Simulation summary

- ordered Ge₀.₅Si₀.₅O₂ (space group I-4), +1.5% biaxial strain in the (001) plane: PBE energy relative to the unstrained cell 0.572 meV/atom, mean in-plane stress, positive in tension 0.620 GPa
- Na₂AuP (space group Cmcm), +0.5% uniaxial strain along [001]: PBE energy relative to the unstrained cell 0.010 meV/atom, uniaxial stress, positive in tension 0.127 GPa
- SrTiO₃ (space group P4/mbm): MACE-MPA-0 (machine-learned potential) volume 12.3 Å³ per atom; vs measured: SrTiO3 (Pm-3m): volume 11.85 Å³/atom (diffraction)
- ordered Hf₀.₅Zr₀.₂₅Ti₀.₂₅N (space group Cm): PET-OMat-S (machine-learned potential) volume 11.3 Å³ per atom
- Y₂AlN₃ (space group I4/mmm): PET-OMat-S (machine-learned potential) shear modulus (Hill average) 111.7 GPa, Young's modulus (Hill average) 265.5 GPa, elastic constant C11 301.9 GPa, elastic constant C12 43.99 GPa, elastic constant C13 83.57 GPa, elastic constant C33 253.4 GPa
- HfVB₂ (space group Pmn2₁): PET-OMAD-S (machine-learned potential) formation energy -0.75 eV per atom
- zinc-blende GaN (space group F-43m), +3% biaxial strain in the (110) plane: r2SCAN+D4 computed band gap 1.67 eV; vs measured: unstrained GaN (zincblende, F-43m): band gap 3.23 eV (direct, modulated photoreflectance)
- ordered Si₀.₅Ge₀.₅ (space group R3m), -0.5% biaxial strain in the (0001) plane: PBEsol (remark: without LO-TO splitting) highest zone-center phonon 467 cm⁻¹; vs measured: Si0.5Ge0.5 (diamond-type random alloy, Fd-3m): highest zone-centre phonon 490 cm⁻¹ (film, 300 K, Raman scattering)
- AgAlSb₄O₁₂ (space group P2/m), +2.25% shear strain between [100] and [010]: PBEsol density of states within about 0.4 eV of the Fermi level 0.067 states/eV per atom, energy relative to the unstrained cell 0.712 meV/atom, shear stress 0.850 GPa
- Pt2GeSi (space group Pmn21), -0.5% biaxial strain in the (010) plane: vdW-DF density of states within about 0.2 eV of the Fermi level 0.231 states/eV per atom
- LiBiO₂ (space group R-3m): PBE lowest optical phonon at the zone centre (negative if imaginary) -179.5 cm⁻¹
- L12 Pt3Fe (space group Pm-3m): PBE (remark: not the ground state) magnetic moment 1.03 μB per atom; vs measured: Fe0.25Pt0.75 (alloy, Fm-3m): saturation moment per atom 0.94 μB (4.2 K, magnetization)
- Cd2SeTe (space group P-4m2): PBEsol (remark: without LO-TO splitting) highest zone-center phonon 169 cm⁻¹
- Hf₂ZrSnS₈ (space group P-42m), at 5 GPa: PBE electron effective mass 0.26 electron masses
- C54 TiSi₂, +1% biaxial strain in the (001) plane: PBEsol lattice constant a 4.806 Å, lattice constant b 8.259 Å, lattice constant c 8.481 Å, density 4.106 g/cm³, mean distance to the nearest neighbour 2.527 Å, shortest distance from Ti to its first shell of neighbours 2.539 Å; vs measured: TiSi2 (Fddd): a = 4.8, b = 8.268, c = 8.552 Å (diffraction, on the paper's own axes); unstrained TiSi2 (C54, Fddd): density 4.04 g/cm³
- Sr₃ZrHfTiO₉ (space group Amm2), at 12 GPa: r2SCAN volume 12.6 Å³ per atom